DFT results

According to r2SCAN+rVV10, Tl2SiSe3 (P-1) has a bulk modulus of 22 GPa.

At the r2SCAN meta-GGA level, BiMoO4 (Pnna) shows a volume of 14 Å³ per atom.

At the r2SCAN+U level, the neutral V_O defect in ZnMnSi2O6 (P21/c) (O-rich regime) shows an energy of formation of 5.6 eV.

According to r2SCAN meta-GGA, thallium gallium telluride (I4/mcm) has a formation energy from the elements of -0.5 eV per atom.

According to r2SCAN meta-GGA, rhombohedral Sb (R-3m) (no spin) has a volume of 32 Å³ per atom. As measured, Sb (R-3m) has a volume of 29.99 Å³/atom (78 K, diffraction).

At the r2SCAN+rVV10 level, AgCd2GaSe4 (I-42m) shows an energy to create one selenium vacancy on a crystal facet of 1.32 eV.

At the r2SCAN meta-GGA level, the (32-51) surface of Li12Cd6In (R-3) shows a surface energy of 0.7 J m-2.

At the B3LYP level, Y4In3Ga(AsO4)8 (I-42m) shows a volume of 13 Å³ per atom.

According to r2SCAN meta-GGA, Ti2RhAl (I4/mmm) has a formation energy from the elements of -0.6 eV per atom.

At the r2SCAN meta-GGA level, GaTi8N4 (130) (I4/m) shows an E_vac − EF of 3.6 eV.

According to r2SCAN+rVV10, AgSbTe2 (R-3m) has a crystallographic density Dx of 7.21 g/cm³, a decomposition energy (negative if stable) of 13 meV/atom, an energy of cohesion of 2.82 eV per atom and a N(EF) of 0.24 per eV per atom. When AgSbTe2 (Fm-3m) is measured, the density is 7.12 g/cm³ (X-ray density).

According to r2SCAN meta-GGA, TbAl4 (105) (Imma) has an E_vac − EF of 4.0 eV.